Computed values

formula, symmetry, system, experiment, theory, remark, result
gas-phase dissociation Ge(NMe2)4⁺ → Ge(NMe2)3⁺ + NMe2, -, -, -, ωB97M-V//ωB97X-D3(BJ), not checked against measurements, energy of dissociation at 0 K 1.52 eV
monoclinic hafnia, -, "Se(O), charge +2, on the O site with 3 Hf at 2.04 to 2.14 Å, atom: O with 1 Se at 1.92 Å and 3 Hf at 2.13 to 2.25 Å, 1.9 Å from the defect", -, r²SCAN ΔSCF, such values missed their lab check, O 1s binding energy shift with respect to the corresponding site in the pristine bulk 1.59 eV; ΔE_B(O 1s) relative to the perfect-crystal O site average 1.35 eV; O 1s initial-state CLS vs. the equivalent site in defect-free bulk 2.08 eV; final-state relaxation contribution to the O 1s BE shift from the perfect-lattice value at the same site -0.49 eV
CH2CHCH2(a) → CH2CHCH(a) + H(a) on the Ru(0001) facet, -, -, -, r²SCAN+rVV10//rev-vdW-DF2, not checked against measurements, "reaction energy E_rxn, non-interacting separate adsorbates -0.40 eV"
"a 6-atom Cu cluster on Si(100)-(2×1), with one H on each dimer atom", -, "lowest form found, unreacted with the surface", -, rev-vdW-DF2, the same calculation in r2SCAN+rVV10 missed its lab check; an atom lies within the surface; includes the cost of raising sunken adatoms to the surface; rests on an intact structure that is metastable against reacting with the surface, "average adatom–adatom binding energy per atom of the cluster, isolated-adatom reference (positive = attractive) 0.70 eV; energy to remove one atom from the cluster as an isolated adatom 0.99 eV"
the reaction Co(CH3C(O)CHC(CH2)O)* → Co* + CH3C(O)CHC(CH2)O* on Co(0001), -, -, -, harmonic transition-state theory on optB88-vdW//rev-vdW-DF2, the same calculation in rev-vdW-DF2 missed its lab check on barriers, "base-10 logarithm of the forward reaction rate constant in s⁻¹ at 200 °C 5.5; base-10 logarithm of the forward reaction rate constant in s⁻¹ at 300 °C 6.7; base-10 logarithm of the forward reaction rate constant in s⁻¹ at 400 °C 7.5; log10(k_rev/s⁻¹) at 300 °C, per site at unit coverages 9.9"
amorphous SiO2 with 4.1×10¹⁴ OH/cm², -, "reaction O-H* + InCp → O-In* + CpH (InCp = (cyclopentadienyl)indium) at a full inhibitor layer of (dimethylamino)trimethylsilane (bound by SiMe3(NMe2) + H* → SiC3H9* + C2H7N; 2.8 per nm²), less one molecule per cell,, 1.45 nm² cell", -, optB88-vdW//r²SCAN+rVV10, not checked against measurements; one patch of a glass that a learned potential made; the slab has a lower form, "transition-state energy relative to the separated reactants 0.10 eV; activation energy from the adsorbed state 0.86 eV; ΔE_TS = E_TS(with inhibitor) − E_TS(without inhibitor), best site on each surface 0.29 eV; ΔE_r for forming the adsorbed products from the non-interacting reactants -0.56 eV; energy of the separated products relative to the separated reactants 0.11 eV"
InGaZnO4 quenched into the amorphous state at 270 K ps⁻¹, -, "O atom (bonded to 2 In and 1 Ga; 3.98 Å from the defect) at interstitial H (charge -1; as H on metal; nearest metals In at 1.7 Å, Zn at 3.0 Å, Ga at 3.2 Å, Zn at 3.4 Å and Zn at 3.5 Å)", -, r2SCAN, such values missed their lab check; a learned potential made the glass; usually not the lowest form at this charge, oxygen-17 quadrupolar coupling C_Q 6.00 MHz; electric-field-gradient (EFG) asymmetry η 0.31
bare W(110), -, "ordered monolayer of the amine C12H27N (R-NH2 → RNH2*, R = dodecyl), 4.72 molecules per nm², 1 per cell", -, rev-vdW-DF2, this kind of calculation missed its lab check; such tilts were far too large, tail tilt angle θ from the surface normal 31 °
additional Li atom in F-doped silica glass (SiOF) with 7% F, -, "charge +1, mean over cells' lowest sites", -, r2SCAN, this method missed its lab check; the glass is a bond-switching model, distance from Li to its nearest neighbor 1.94 Å
reaction Mo((CH3)3CN)2(N(CH3)2)2* → Mo((CH3)3CN)2(CH3NCH2)(N(CH3)2)* + H* on Mo(110), -, -, -, harmonic transition-state theory on r²SCAN+rVV10//rev-vdW-DF2, the same calculation in rev-vdW-DF2 missed its lab check on barriers, "base-10 logarithm of the forward reaction rate constant in s⁻¹ at 200 °C 9.6; base-10 logarithm of the forward reaction rate constant in s⁻¹ at 300 °C 10.2; base-10 logarithm of the forward reaction rate constant in s⁻¹ at 400 °C 10.6; log10(k_rev/s⁻¹) at 300 °C, per site at unit coverages -0.1; reactive sticking coefficient at 300 °C (log10) 0.0"
LuAu2In, Fm-3m, -, a = 6.822 Å, r2SCAN, -, lattice parameter a 6.862 Å
amorphous Ga2O3, -, "Ga atom (bonded to 5 O; 3.89 Å from the defect) at an O vacancy (charge 0; the missing O was bonded to 3 Ga; nearest metals Ga at 1.2 Å, Ga at 1.9 Å, Ga at 2.5 Å, Ga at 3.3 Å and Ga at 3.4 Å)", -, LAK on r²SCAN geometries, such values missed their lab check; a learned potential made the glass; includes a lasting rearrangement of the glass, ⁷¹Ga quadrupolar coupling constant C_Q -9.3 MHz